Calculated properties

Nb<sub>3</sub>Mo<sub>3</sub>CuAl (space group R3), [11-20]–[0001] shear strain: +1.2%
functional: GGA-PBE
calculated electronic band gap: 0.00 eV

CsCl-type AgZn, uniaxial [111] strain of +1%, laterally clamped
functional: WC
calculated electronic band gap: 0.00 eV
expt.: unstrained AgZn (phase not stated): band gap = 0 eV (metallic, no gap)

CuPt-ordered GaP<sub>0.5</sub>As<sub>0.5</sub> (space group R3m)
functional: GW (G0W0@PBEsol)
calculated electronic band gap: 1.79 eV
expt.: GaP0.5As0.5 (alloy, F-43m): band gap = 2.05 eV

Ni3Cu3Sb2 (space group Pmm2)
functional: revPBE
calculated electronic band gap: 0.00 eV

GaAl<sub>2</sub>BN<sub>4</sub> (space group P3m1), P = 9 GPa
functional: HSE06@PBE
calculated electronic band gap: 5.14 eV

Mg<sub>3</sub>PAs (space group Pmm2), (001) in-plane biaxial strain of +3%, no out-of-plane cell relaxation
functional: HSE06@PBE
calculated electronic band gap: 1.70 eV

HgGa<sub>2</sub>S<sub>4</sub> (space group I-4), lattice parameters set to HgGa<sub>2</sub>Se<sub>4</sub> values
functional: GW (G0W0@PBE)
calculated electronic band gap: 2.14 eV
expt.: unstrained HgGa2S4 (I-4): band gap = 2.84 eV (single crystal, photoelectric measurements)

ordered Mg<sub>0.375</sub>Zn<sub>0.625</sub>O (space group Imm2), (010) biaxial strain, ε = -0.75%
functional: GGA-PBE
calculated electronic band gap: 1.68 eV

ordered HfMo<sub>0.5</sub>W<sub>0.5</sub>Si<sub>4</sub> (space group C222)
functional: GGA-PBE
calculated electronic band gap: 0.00 eV

ZrSSe, two-dimensional (2D) nanosheet
functional: HSE03
calculated electronic band gap: 1.16 eV

ordered Ge<sub>0.375</sub>Si<sub>0.625</sub> (space group Cm), [100] axis strained uniaxially by +1.5%
functional: GGA-PBE
calculated electronic band gap: 0.37 eV

In<sub>4</sub>GeO<sub>8</sub> (space group C2/m)
functional: HSE06@PBE
calculated electronic band gap: 2.63 eV

GaTe, two-dimensional (2D) nanosheet
functional: HSEsol
calculated electronic band gap: 2.22 eV

MoSTe (space group R3m), (0001) biaxial strain, ε = -1.6%
functional: GW (G0W0@PBE)
calculated electronic band gap: 0.89 eV

LaLuAl<sub>2</sub>O<sub>6</sub> (space group I-42m), uniaxial [001] strain of +3.6%, laterally clamped
functional: r²SCAN
calculated electronic band gap: 4.12 eV

CdHg<sub>3</sub>Zn<sub>2</sub>S<sub>6</sub> (space group P3m1)
functional: HSE06
calculated electronic band gap: 1.23 eV

GaAl<sub>2</sub>N<sub>3</sub> (space group P3m1)
functional: HSE06@PBE
calculated electronic band gap: 4.34 eV
expt.: GaAl2N3 (alloy, P63mc): band gap = 4.87 eV (film, optical transmittance and reflectance)

TaVCSi (space group R3m), at 5 GPa
functional: GGA-PBEsol
calculated electronic band gap: 0.00 eV

hexagonal ZnTe (space group P6<sub>3</sub>mc)
functional: HSE06
calculated electronic band gap: 2.11 eV
expt.: ZnTe (P63mc): band gap = 2.3 eV (nanostructure, micro-photoluminescence of single nanowires at room temperature)

Cd2ZnSe3 (space group I-4m2), +1% biaxial strain in the (001) plane
functional: HSE06@PBE
calculated electronic band gap: 1.53 eV
expt.: unstrained Cd2ZnSe3 (alloy, P63mc): band gap = 1.99 eV (295 K, photoluminescence)

KLaSn<sub>2</sub>O<sub>6</sub> (space group I-42m), (001) in-plane biaxial strain of -2.25%, no out-of-plane cell relaxation
functional: GGA-PBEsol
calculated electronic band gap: 2.20 eV

Ta<sub>2</sub>MoCo<sub>9</sub> (space group R3m), (0001) biaxial strain, ε = +1.6%
functional: LDA
calculated electronic band gap: 0.00 eV

Na<sub>3</sub>In<sub>2</sub>CoO<sub>6</sub> (space group C2/m)
functional: GGA-PBEsol
calculated electronic band gap: 1.21 eV

TeMoO<sub>6</sub>, two-dimensional (2D) nanosheet, biaxial in-plane strain ε = +4.5%
functional: GGA-PBE
calculated electronic band gap: 0.00 eV

HfSnO4 (space group P-421m)
functional: r²SCAN
calculated electronic band gap: 3.36 eV

Li<sub>3</sub>NbS<sub>4</sub> (space group P-43m), (001) biaxial strain, ε = +2.25%
functional: GW (G0W0@PBE)
calculated electronic band gap: 5.10 eV

akimotoite (MgSiO<sub>3</sub>) (space group R-3)
functional: GGA-PBEsol
calculated electronic band gap: 5.73 eV
expt.: MgSiO3 (enstatite, Pbca): band gap = 8.8 eV (300 K, normal-incidence specular reflectance)

ordered CdSn<sub>0.5</sub>Ge<sub>0.5</sub>S<sub>2</sub>, two-dimensional (2D) nanosheet, lattice parameters set to Pb<sub>2</sub>SnGeS<sub>4</sub> values
functional: LDA
calculated electronic band gap: 0.00 eV

ordered Ta<sub>0.5</sub>Nb<sub>0.5</sub>InSe<sub>2</sub> (space group P-6m2), P = 4.5 GPa
functional: WC
calculated electronic band gap: 0.00 eV

Cu2O (space group Pn-3m), -1.5% uniaxial strain along [111]
functional: r²SCAN
calculated electronic band gap: 0.81 eV
expt.: unstrained Cu2O (Pn-3m): band gap = 2.2 eV (0 K)

ordered Sr<sub>0.5</sub>Ca<sub>0.5</sub>RuO<sub>3</sub> (space group Imm2), [100] axis strained uniaxially by -1.5%
functional: GGA-PBEsol
calculated electronic band gap: 0.00 eV

L12 Ni<sub>3</sub>Fe (space group Pm-3m), [001] axis strained uniaxially by -0.5%
functional: LDA
calculated electronic band gap: 0.00 eV